First-principles data

LuThP<sub>2</sub> (space group P4/mmm, No. 123) by r2SCAN → atomic volume 24 Å³ per atom
LiAlC (space group P6<sub>3</sub>mc, No. 186) by r2SCAN → theoretical E<sub>P</sub> at the smallest direct gap 8.35 eV
BaMgSbH (space group P3m1, No. 156) by r2SCAN → net spin moment 0.0 μB per atom
CaIrB (space group Cmce) by r2SCAN → net spin moment 0.0 μB per atom
HfGeTe (space group P4/nmm, No. 129) by PBEsol, at 300 K with vibrations → atomic volume at room temperature with phonon contributions (PBEsol) 20.91 Å³ per atom [experiment: volume = 21.22 Å³/atom (diffraction)]
NaNiAs (space group P4/nmm, No. 129) by r2SCAN → mass density 4.87 g/cm³, formation energy ΔE<sub>cp</sub> relative to the most competing phases 6 meV/atom, cohesive energy (E<sub>coh</sub>) 3.29 eV per atom, N(E<sub>F</sub>) 0.68 per eV per atom
LiCa<sub>2</sub>SiN<sub>3</sub> (space group C2/c, No. 15) by r2SCAN → atomic volume 12 Å³ per atom
Ra<sub>2</sub>MgF<sub>6</sub> (space group Fm-3m, No. 225) by r2SCAN → total (electronic + ionic) dielectric constant 13